DFT results

Task: estimate the r²SCAN result for alpha-MoGe2.
Answer: volume 15.7 Å³/atom
As measured, it has a volume of 15.65 Å³/atom (diffraction).

Task: estimate the r²SCAN result for DyNi6Si4 (P-6m2).
Answer: volume 12.4 Å³/atom

Task: estimate the r2SCAN+U result for Sm2V2O7 (No. 227).
Answer: volume 11.9 Å³/atom

Q: What does r2SCANh give for PbSb2O6-type SrSb2O6 (P-31m)?
A: The volume is 14.4 Å³/atom.
When SrSb2O6 (P-31m) is measured, the volume is 14.35 Å³/atom (294 K, diffraction).